Simulation summary

1. C12H8N2O4 (P-1): LDA calculated electronic band gap 2.04 eV
2. Ga5BP4Sb2 (P3m1): HSE06 calculated electronic band gap 0.00 eV
3. SrSn3Ti4O12 (Amm2): B1WC calculated electronic band gap 2.37 eV
4. RhPt3 (Pm-3m), ε_biax = +2.4% in the (001) plane: HISS calculated electronic band gap 0.00 eV
5. UPt2P2 (P4/nmm): HISS calculated electronic band gap 0.00 eV
6. Sr3MgFe2O9 (P3m1): AM05 calculated electronic band gap 0.46 eV
7. NaLa2TaO6 (P21/c), +4.5% shear strain between [010] and [001]: r²SCAN+rVV10 calculated electronic band gap 4.54 eV
8. Hg3S2Te (P63mc): ωB97X calculated electronic band gap 3.39 eV
9. Pb3CdSnTe5 (R3m), ε_biax = +1.6% in the (0001) plane: LDA calculated electronic band gap 0.47 eV
10. Cs2LiCrH6 (P-3m1), magnetic moments reversed on every other (0001) plane: ωB97X (remark: doubtful: the k-mesh, or the interpolation on it, may be too coarse) calculated electronic band gap 10.16 eV
11. Cu3AgNb4O12 (P1), at 2.5 GPa: r2SCAN calculated electronic band gap 0.80 eV
12. Ir2CoPdSi2 (P3m1): HSEsol calculated electronic band gap 0.00 eV
13. C9H5N (P-1), at 1.5 GPa: HSE06+D3(BJ) calculated electronic band gap 3.83 eV
14. La2GeBr2 (P-3m1), [1-100]–[11-20] shear strain: +3.38%: TPSSh calculated electronic band gap 0.62 eV
15. Pb2SiO4 (Pnma): DD-RSH-CAM calculated electronic band gap 5.14 eV
16. ZnCd3SeTe3 (R3m): SCAN+rVV10 calculated electronic band gap 0.41 eV
17. Cu2CrGaO4 (P-3m1), uud state: r²SCANh calculated electronic band gap 2.46 eV; vs experiment: CuGa0.5Cr0.5O2 (alloy, rhombohedral delafossite, R-3m): band gap = 2.79 eV (film, 300 K, UV-Vis transmittance)
18. LiSc4Co2 (R-3m), lattice fixed to that of LiSc4Ir2: HSE06 calculated electronic band gap 0.00 eV
19. W4CuAgGa2 (Pm), ε_biax = +1.5% in the (001) plane: HSEsol calculated electronic band gap 0.00 eV
20. Cs2TiWN4 (I-4): PBEsol0+SOC calculated electronic band gap 3.22 eV
21. SrAg2SiTe3Se (P1): r2SCAN (remark: doubtful: the gap is so narrow that the bands may be crossed or inverted) calculated electronic band gap 0.10 eV
22. HfSn2Se6 (R-3), ε_biax = +1% in the (0001) plane: HSE06+D3 calculated electronic band gap 0.90 eV
23. TlCu2BiCl6 (R-3): rSCAN calculated electronic band gap 2.19 eV
24. PtZn2Ge (P63/mmc): HSE06 calculated electronic band gap 0.00 eV